Calculated properties

Task: estimate the HSE06 result for In3AlP4 in I-42m.
Answer: calculated least direct gap 1.99 eV
Measurements on In3AlP4 (alloy, P63mc) find a band gap of 2.05 eV (nanostructure, 300 K, cathodoluminescence).

Task: estimate the Boltzmann equation in PET-MAD, on a structure that the potential relaxed and DFT didn't result for La3Ga5HfO14 in P321 (temperature: 300).
Answer: mean lattice thermal conductivity at 300 K by the Boltzmann equation in a learned potential 1.51 W/(m K), lattice thermal conductivity in its best direction at 300 K by the Boltzmann equation in a learned potential 2.00 W/(m K), lattice thermal conductivity in its worst direction at 300 K by the Boltzmann equation in a learned potential 1.26 W/(m K), ratio of the best direction's lattice thermal conductivity to the worst's at 300 K by the Boltzmann equation in a learned potential 1.59, mean lattice thermal conductivity with one isotope of each element at 300 K by the Boltzmann equation in a learned potential 1.52 W/(m K) and mean width of the phonons, as a share of their frequency, at 300 K by the Boltzmann equation in a learned potential 3.09 %

Q: What does r²SCAN give for Mg2Cu in Fddd?
A: The volume is 17.7 Å³ per atom.
When it is measured, the volume is 18.22 Å³/atom (diffraction).

Task: estimate the r²SCAN result for KTaS2 in P63/mmc.
Answer: bulk modulus 83 GPa

Task: estimate the r2SCAN with the gap of HSE06, with independent particles result for YScO3 in Ibca.
Answer: film's extinction coefficient k at 193 nm 0.31 and film's refractive index n at 193 nm 2.79

Q: What does r2SCAN+rVV10 give for PdO2 in Pnnm?
A: The density is 7.41 g/cm³, the energy above competing phases is -34 meV/atom and the cohesive energy is 3.89 eV/atom.
As measured, PdO2 (rutile, P42/mnm) has a density of 7.44 g/cm³ (powder, pycnometric).

Task: estimate the r²SCAN result for NaSr2Y2AsS4 in C2/m.
Answer: volume 25.1 Å³ per atom

Q: What does HSE06 give for Sb2TeO8 in P21/c?
A: The calculated least direct gap is 2.46 eV.

Q: What does PBEsol give for Nb3As2Te2 in P-3m1?
A: The logarithmic mean energy of the phonons that couple is 13.8 meV, the London penetration depth without defects is 97 nm, the coherence length without defects is 83 nm, the spread of the superconducting gap over the Fermi surface is 56 % and the product of λ and the phonons' mean square energy is 210 meV².

Task: estimate the r²SCAN result for Pt2ThSe4 in I4_1/a.
Answer: formation energy -1.04 eV per atom

Q: What does HSE06 give for Co4Rh2O9 in P-3c1?
A: The calculated band gap is 2.71 eV.

Q: What does HSEsol give for BaIn4Se7 in Pc (remark: without LO-TO splitting)?
A: The highest zone-center phonon is 251 cm⁻¹.